DFT results

PET-OMat-S (machine-learned potential) predicts that CoLi2GeO4 [P2/m, No. 10] (+2% axial strain in the [010] direction) has an energy relative to the unstrained structure of 2.611 meV per atom and a uniaxial normal stress (compression negative) of 4.495 GPa. PET-OMat-S (machine-learned potential) gives RuCoPtSi6 [Imm2] (remark: doubtful: it relaxed to a cell whose proportions differ from the given one's by over 8%) an incompressibility of 149 GPa. DFT-r2SCAN predicts that TiHf3O8 [P-43m, No. 215] has a cell volume per atom of 11 Å³ per atom. PBE+D3(BJ) gives SnTi2TaSe8 [P2/m, No. 10] (at p = 1 GPa) (remark: doubtful) an electronic DOS in a window of about ±0.4 eV centered on the Fermi energy of 0.367 states/eV per atom. BLYP predicts that Sr2HfSnO6 [P4/mmm] (at 5 GPa) (remark: doubtful) has a harmonic mean of the directional hole effective masses of 1.379 m₀. DFT-PBEsol gives NbZr2HfO8 [P2/m, No. 10] a calculated density of 7.607 g/cm^3, a mean distance to the closest neighbouring atom of 2.158 Å, a length of lattice vector a of 6.142 Å, a lattice parameter b of 3.561 Å, a length of lattice vector c of 6.154 Å and an interaxial angle β in the conventional cell of 109.3 deg. DFT (LDA) gives tetragonal bismuth(III) oxychloride (at p = 2 GPa) a cell volume per atom of 17 Å³ per atom. In experiments on BiOCl (P4/nmm) at ambient pressure, the volume is 18.52 Å³/atom (diffraction). DFT-PBEsol gives AlInO3 [R3c, No. 161] a length of lattice vector a of 5.150 Å, a length of lattice vector c of 13.34 Å, a calculated density of 6.172 g/cm^3, a mean distance to the closest neighbouring atom of 1.935 Å, a shortest O nearest-neighbour distance of 1.893 Å and a largest O–ligand distance in the first coordination shell of 2.285 Å.